Simulation summary

RbNaLiAsCl6 (R3) | PBEsol | average volume per atom 28.3 Å³ per atom
Fr<sub>4</sub>ZrTe<sub>4</sub> (Fmm2) | PBEsol | average volume per atom 51.3 Å³ per atom
Y<sub>2</sub>Zn<sub>2</sub>Pb (P4/mbm) | PBEsol | average volume per atom 22.5 Å³ per atom
GaAlN2 (Pca21) | MACE-MPA-0 (machine-learned potential) | average volume per atom 11.2 Å³ per atom
Bi<sub>2</sub>S<sub>2</sub>Te (Cm) | HSE06+D3 | average volume per atom 28.8 Å³ per atom
Co<sub>4</sub>Ni<sub>5</sub> (I4/mmm) | EAM (force field) | average volume per atom 11.0 Å³ per atom
Cs<sub>6</sub>AgAuO<sub>2</sub> (P-6m2) | vdW-DF-cx | average volume per atom 35.7 Å³ per atom
MoPt2 (C2/m) | PBEsol | average volume per atom 14.8 Å³ per atom; vs measured: MoPt2 (Immm): volume = 14.77 Å³/atom (diffraction)
NbV<sub>5</sub>Ni<sub>2</sub> (P-4m2) | r2SCAN | average volume per atom 13.1 Å³ per atom
rocksalt PbSe | r2SCAN | average volume per atom 29.5 Å³ per atom; vs measured: volume = 28.71 Å³/atom (diffraction)
MgNiO<sub>3</sub> (R-3) | r2SCAN | average volume per atom 9.3 Å³ per atom
MnFePtNi9 (Amm2) | r2SCAN | average volume per atom 11.3 Å³ per atom
CoNiInSb (Pmma) | PBEsol | average volume per atom 16.7 Å³ per atom
Ni<sub>2</sub>CuSn (Pmmm) | PBEsol | average volume per atom 12.8 Å³ per atom; vs measured: Ni2CuSn (Fm-3m): volume = 13.05 Å³/atom (diffraction)
MgO (Fm-3m) | MACE-MPA-0+D3(BJ) (machine-learned potential) | average volume per atom 9.3 Å³ per atom; vs measured: volume = 9.34 Å³/atom (diffraction)
Fe<sub>3</sub>CoNi<sub>2</sub>Ge<sub>3</sub> (Amm2) | SevenNet-l3i5 (machine-learned potential) | average volume per atom 12.5 Å³ per atom
La<sub>6</sub>Ag<sub>3</sub>Au (Amm2) | BEEF-vdW | average volume per atom 30.3 Å³ per atom
Zr2AuAg (I4/mmm) | r2SCAN | average volume per atom 19.5 Å³ per atom
TiTaIr<sub>2</sub> (P4/mmm) | PBEsol | average volume per atom 15.1 Å³ per atom
LaCoAl (Pbcm) | r2SCAN | average volume per atom 19.8 Å³ per atom
Cs<sub>2</sub>Rh<sub>2</sub>SeS<sub>3</sub> (Cm) | HSE06 | average volume per atom 22.9 Å³ per atom
Nb<sub>4</sub>InC<sub>2</sub>P (P-6m2) | PBEsol | average volume per atom 14.4 Å³ per atom
CsCl-type CsAu (Pm-3m) | AM05 | average volume per atom 37.8 Å³ per atom; vs measured: volume = 38.71 Å³/atom (diffraction)
Sc2MoO6 (P42/mnm) | MACE-MPA-0 (machine-learned potential) | average volume per atom 12.1 Å³ per atom
Al<sub>3</sub>B<sub>2</sub>As<sub>5</sub> (R3m) | PBEsol | average volume per atom 19.1 Å³ per atom
ZrSnO<sub>4</sub> (Pmma) | PBEsol | average volume per atom 12.5 Å³ per atom
Mg3La3PdAu2 (P-62m) | MACE-MPA-0 (machine-learned potential) | average volume per atom 25.3 Å³ per atom
TaTi<sub>3</sub>Cu<sub>6</sub>Ga<sub>2</sub> (Cm) | HSE06 (remark: doubtful) | average volume per atom 14.4 Å³ per atom
ScInTe2 (R3m) | PBEsol | average volume per atom 29.2 Å³ per atom
YLuF6 (Fm-3m) | PBEsol | average volume per atom 19.9 Å³ per atom
BaCa2Mg2In2 (R-3m) | MACE-MPA-0 (machine-learned potential) | average volume per atom 32.8 Å³ per atom
TiGeO<sub>4</sub> (I-4m2) | rigid-ion Morse (force field) | average volume per atom 10.8 Å³ per atom